Calculated properties

Within HSE06 hybrid DFT, orthorhombic BaPa2O6 (No. 71) is found to have a computed band gap of 4.1 eV.
tetragonal NaVO3 (No. 99) was studied in r2SCAN meta-GGA, where its computed band gap equals 0.2 eV. In experiments on NaVO3 (C2/c), the band gap is 3.1 eV (powder, 295 K, diffuse reflectance).
trigonal RbAu3S2 (No. 164) was studied in DD-r2SCANH with spin-orbit coupling, where its computed band gap equals 2.6 eV.
Within HSE06 hybrid DFT, KEuO2 (R-3m) is found to have a computed band gap of 3.3 eV.
trigonal Bi2Ge2Te3Se2 (No. 164) was studied in HSE06 hybrid DFT, where its computed band gap equals 1.0 eV.
rhombohedral NiFe2TiO6 (No. 146) was studied in r2SCAN meta-GGA, where its computed band gap equals 1.1 eV.
NaGaTe2 (I4/mcm) was studied in HSE06 hybrid DFT, where its computed band gap equals 0.9 eV.
Within HSE06 hybrid DFT, rhombohedral Pb3WO6 (No. 146) is found to have a computed band gap of 3.0 eV.
cubic B2O3 (No. 199) was studied in HSE06 hybrid DFT, where its computed band gap equals 8.5 eV. Measurements on B2O3 (phase not stated) find a band gap of 9.0 eV.
Within HSE06 hybrid DFT, tetragonal Cs2ZnSnTe4 (No. 121) is found to have a computed band gap of 1.6 eV.
Within HSE06 hybrid DFT, orthorhombic RbKS (No. 62) is found to have a computed band gap of 3.3 eV.
Within GGA-PBE, Cs2SnI6 (Fm-3m) is found to have a computed band gap of 0.3 eV.
Within an optimally tuned hybrid with spin-orbit coupling, monoclinic TlYBr4 (No. 13) is found to have a computed band gap of 5.4 eV.
Within GW (G₀W₀@r2SCAN), LaSeS (P21/c) is found to have a computed band gap of 0.5 eV.
tetragonal Cs2PdBr4 (No. 123) was studied in HSE06 hybrid DFT, where its computed band gap equals 2.8 eV.
Within r2SCAN meta-GGA, Cs2Sn5S11 (P1) is found to have a computed band gap of 1.6 eV.